Calculated properties

LDA run on FeAl5 in P-62m, collinear AFM, moments changing sign from one (10-11) plane to the next finished: net spin moment = 0.00 μB per atom
LDA run on Mg3CuN in Pm-3m finished: formation energy per atom = -0.38 eV/atom
HSE run on CdZn4Se3Te2 in Cm finished: atomic volume = 26.4 Å³ per atom
TASK run on InAl6BN8 in P3m1 finished: directional harmonic mean hole mass ⟨1/mh*⟩⁻¹ = 0.822 m0
HSE06+D3(BJ) run on CuAgIrBr6 in R3, ε_biax = +2.4% in the (0001) plane finished: net spin moment = 0.11 μB per atom
GGA-PBEsol run on ordered Mg0.5Cd0.25Zn0.25S in Cm finished: directional harmonic mean hole mass ⟨1/mh*⟩⁻¹ = 0.477 m0
PET-OMat-S (machine-learned potential) run on Ti6NiPt in Pm-3 finished: lowest zone-center optical phonon frequency (negative if imaginary) = 136.5 cm^-1
PET-OMat-S (machine-learned potential) run on Fe2B in I4/mcm, pressurized to 4.5 GPa finished: atomic volume = 8.9 Å³ per atom [experiment: Fe2B (I4/mcm) at ambient pressure: volume 9.24 Å³/atom (diffraction)]
r²SCAN run on SrCu2O2 in I4_1/amd, ε_biax = +2% in the (001) plane finished: electron effective mass = 0.63 m0
rev-vdW-DF2 run on ordered MoPtSe2.5Te1.5 in Pm finished: ρ_calc = 8.298 g cm⁻³, mean nearest-neighbor separation = 2.566 Å, a = 6.096 Å, cell length b = 3.584 Å, unit cell dimension c = 12.45 Å, lattice parameter β (conventional cell) = 90.75 °
HSE run on YSb2 in P4/nmm finished: density of electronic states g(E) within roughly 0.4 eV on either side of the Fermi level = 0.424 states/eV per atom
HSE run on Co3Cu in Pmmn (remark: doubtful: it includes the strain energy of another functional's geometry) finished: formation energy per atom = 0.05 eV/atom